First-principles data

Crystal & Space group & Case & lab value & Functional & Remark & Result \\
\hline
rhombohedral B$_{2}$FeN$_{3}$ & R32, No. 155 & -2.4% equibiaxial strain in (0001) & - & rev-vdW-DF2 & - & lattice constant a 4.373 Å; lattice constant c 18.97 Å; density 3.791 g/cm³; mean distance to the nearest neighbour 1.491 Å; shortest distance from Fe to its first shell of neighbours 1.748 Å; longest distance from Fe to its first shell of neighbours 1.748 Å \\
AlN (aluminum nitride) & - & ε_[0001] = +0.5%, uniaxial & unstrained AlN (adamantine, P63mc): band gap 6.2 eV (300 K) & PBEsol+D3(BJ) & - & calculated smallest direct gap 4.195 eV \\
monoclinic SSe$_{2}$Sn$_{6}$Te$_{3}$ & C2/m, No. 12 & - & - & PET-OMAD-S (machine-learned potential) & - & volume 28 Å³ per atom \\
orthorhombic N$_{4}$TiV$_{2}$W & Pmm2, No. 25 & - & - & PET-OMat-S (machine-learned potential) & - & bulk modulus 331 GPa \\
KLaSn2O6 & I-42m & -0.75% biaxial strain in the (001) plane & - & PBEsol & - & mean electron mass 0.33 electron masses \\
tetragonal CuGeSeTe & P4/mmm, No. 123 & - & - & r²SCAN & - & density 6.724 g/cm³; mean distance to the nearest neighbour 2.720 Å; lattice constant a 3.847 Å; lattice constant c 5.719 Å; mean distance from the Cu site to its 6 nearest neighbours 2.767 Å \\
alpha-beryllium sulfate & - & - & - & HSE06@PBE & - & calculated smallest direct gap 9.238 eV \\
AlB2-type ScB2 & P6/mmm & -1.5% uniaxial strain along [1-100] & unstrained ScB2 (P6/mmm): volume 10.08 Å³/atom (diffraction) & MACE-MPA-0 (machine-learned potential) & - & volume 10 Å³ per atom \\
monoclinic Ag$_{3}$In$_{3}$SbSn & Pm, No. 6 & +1.2% equibiaxial strain in (010) & - & PBE & - & energy relative to the unstrained cell 0.617 meV/atom; mean in-plane stress, positive in tension 0.424 GPa \\
GaInSSe & - & freestanding sheet & - & HSE06@PBE & - & calculated smallest direct gap 2.168 eV \\
orthorhombic B$_{7}$GaP$_{8}$ & Pmm2, No. 25 & - & - & SCAN & doubtful: it includes the strain energy of another functional's geometry & energy of formation 0.1 eV per atom \\
EuGe2-type barium disilicide & - & -1.5% equibiaxial strain in (0001) & unstrained BaSi2 (P-3m1): volume 25.20 Å³/atom (diffraction) & r²SCAN & - & volume 25 Å³ per atom \\
monoclinic ClLuO$_{3}$Ti & C2/m, No. 12 & +0.8% equibiaxial strain in (010) & - & PBE & - & lattice constant a 10.01 Å; lattice constant b 3.818 Å; lattice constant c 9.697 Å; density 5.710 g/cm³; mean distance to the nearest neighbour 2.081 Å; shortest distance from Lu to its first shell of neighbours 2.136 Å \\
GaAlB2N4 & Cm & - & - & r²SCAN & - & volume 8 Å³ per atom \\
trigonal Co$_{2}$IrSi$_{6}$ & P$\bar{3}$m1, No. 164 & - & - & SevenNet-l3i5 (machine-learned potential) & - & energy of formation -0.5 eV per atom \\
CdSeMoO$_6$ & - & two-dimensional structure, biaxially strained in plane by +0.5% & - & HSE06@PBE & - & calculated band gap 5.1 eV \\
orthorhombic Al$_{2}$Se$_{4}$Sr & Cccm, No. 66 & - & - & PBEsol+D3(BJ) & - & calculated smallest direct gap 2.961 eV \\
tetragonal AgTe$_{2}$Y & P$\bar{4}$2$_{1}$m, No. 113 & - & - & PBEsol+SOC & - & calculated smallest direct gap 0.651 eV \\
Cl$_{3}$Ga$_{4}$N$_{3}$ & - & freestanding sheet & - & GLLB-SC & - & hole mass (harmonic mean over directions) 2.414 m_e \\
hexagonal As$_{3}$GaIn$_{2}$ & P6$_{3}$mc, No. 186 & +1% equibiaxial strain in (0001) & - & PBEsol+D3(BJ) & - & volume 26 Å³ per atom \\
orthorhombic Al$_{3}$As$_{2}$P & Cmc2$_{1}$, No. 36 & - & - & rSCAN & - & volume 22 Å³ per atom \\
ZrTiO4 & Pmn21 & +1.6% biaxial strain in the (010) plane & unstrained ZrTiO4 (alloy, Pbcn): band gap 3.65 eV (diffuse reflectance at room temperature) & PBEsol & - & calculated smallest direct gap 3.307 eV \\
rhombohedral AlGaN$_{2}$ & R$\bar{3}$m, No. 166 & - & - & optB88-vdW & - & volume 9 Å³ per atom \\
2H-CuO$_{2}$Sc & P6$_{3}$/mmc, No. 194 & - & a = 3.219, c = 11.404 Å (300 K, diffraction) & PBEsol & - & lattice constant a 3.203 Å; lattice constant c 11.28 Å; density 4.655 g/cm³; mean distance to the nearest neighbour 1.885 Å; shortest distance from O to its first shell of neighbours 1.811 Å; longest distance from O to its first shell of neighbours 1.811 Å \\
orthorhombic Ba$_{2}$Sb$_{2}$Zn & Ibam, No. 72 & -1% equibiaxial strain in (001) & - & PBE & - & energy relative to the unstrained cell 1.970 meV/atom; mean in-plane stress, positive in tension -0.899 GPa \\
monoclinic Pt$_{3}$RuSi$_{8}$Ti$_{4}$ & Pm, No. 6 & - & - & PBE & - & energy of formation -0.5 eV per atom \\
calcite-type FeBO3 & R-3c & spins ferromagnetic & - & rSCAN & - & net moment 1.0 μB per atom \\
cubic PtSiTa & F$\bar{4}$3m, No. 216 & - & - & MS2 & - & density of states within about 0.2 eV of the Fermi level 1.124 states/eV per atom; mean Fermi velocity 2.805 10⁵ m/s \\
cubic NbC (niobium carbide) & Fm$\bar{3}$m, No. 225 & in the VC lattice & unstrained NbC (cubic, Fm-3m): shear modulus 200 GPa (293 K), Young's modulus 500 GPa (300 to 700 K); unstrained NbC (fcc, Fm-3m): Poisson's ratio 0.21 & MACE-MPA-0 (machine-learned potential) & - & shear modulus (Hill average) 298.5 GPa; Young's modulus (Hill average) 781.2 GPa; elastic constant C11 1418 GPa; elastic constant C12 310.5 GPa; elastic constant C44 192.3 GPa; Poisson's ratio (Hill average) 0.308 \\
trigonal SSeSi & P3m1, No. 156 & in the GeSSe lattice & - & optB88-vdW & - & bulk modulus 27 GPa \\
tetragonal AlO$_{4}$V$_{2}$ & I4$_{1}$/amd, No. 141 & -1% equibiaxial strain in (001) & - & PBE & - & strain normal to the (001) plane 0.918 % \\
cubic F$_{3}$HgNi & Pm$\bar{3}$m, No. 221 & - & - & HSE06 & - & largest spin moment on one atom 1.820 μB \\